AuSbSe (space group Pca2$_1$) by r²SCAN+rVV10 -> field gradient Vzz (Au) 24.6 ×10²¹ V/m², field gradient's asymmetry (Au) 0.26, quadrupole coupling size (Au) 325 MHz, highest NQR line (Au) 164 MHz
interface of Si$_{0.875}$Sn$_{0.125}$ with Si$_{0.1875}$Ge$_{0.8125}$, (001) orientation, at the in-plane lattice constant of Ge by HSE06 + SOC -> electron barrier from the first layer into the second 0.466 eV, hole barrier from the first layer into the second -0.348 eV, calculated first layer's gap 0.733 eV
Mg$_2$MnO$_6$W (space group R3) by r²SCAN+U -> rms displacement at 298 K (Mg, c) 0.078 Å, rms displacement at 298 K (Mg, perpendicular to c) 0.074 Å, rms displacement at 298 K (Mn, c) 0.083 Å, rms displacement at 298 K (Mn, perpendicular to c) 0.073 Å, rms displacement at 298 K (W, c) 0.057 Å, rms displacement at 298 K (W, perpendicular to c) 0.057 Å
Ag$_2$Cl$_6$CuSr (space group P1) by r²SCAN+rVV10 shifted to the HSE06 gap -> refractive index at 589 nm 1.35, direct absorption at 589 nm 14 per μm, efficiency of an ideal solar cell 0.5 μm thick by direct absorption 25.9 %
Ni$_3$PtSi$_4$Zr$_2$ (space group P$\bar{4}$m2) by r2SCAN -> field gradient Vzz (Pt) -8.51 ×10²¹ V/m², field gradient's asymmetry (Pt) 0.00
Ca$_2$LaNbO$_6$ (space group Pc), calcium vacancy defect, site 2a at 0.23 0.25 0.75, in the growth that favours it most by r²SCAN with HSE06 band edges (remark: further charges may be stable) -> formation energy with Fermi level at valence band top (charge -1) 4.69 eV
C14H17N3O4 (space group P-1) by r²SCAN+rVV10 shifted to the HSE06 gap -> Abbe number 8.0
wurtzite ZnO (space group P63mc), on the r2SCAN structure by G₀W₀@r²SCAN, plus r²SCAN's shift by spin-orbit coupling -> calculated least direct gap 3.12 eV; vs observed: band gap = 3.37 eV (powder, 10 K, photoluminescence)
MnScSe$_3$Tl (space group Cmcm) by r²SCAN + SOC -> orbital moments (spins along [−0.60 1 0], Mn) 0.023 μB, orbital moments (spins along [1 0.05 0], Mn) 0.022 μB
AcNa$_2$O$_6$Os (space group P2$_1$/c), 189Os Mössbauer spectrum by r2SCAN -> quadrupole coupling (Os) 7.71 mm/s, field gradient Vzz (Os) 10.8 ×10²¹ V/m², field gradient's asymmetry (Os) 0.67
Al$_2$FeTi (space group F$\bar{4}$3m) by r2SCAN -> vibrational entropy (50 K) 4.0 J/(mol K)
La$_2$MgMnO$_6$ (space group R$\bar{3}$), at 600 K by r²SCAN+U -> lattice thermal conductivity (a) 1.6 W/(m K), lattice thermal conductivity (b) 1.6 W/(m K), lattice thermal conductivity (c) 1.8 W/(m K)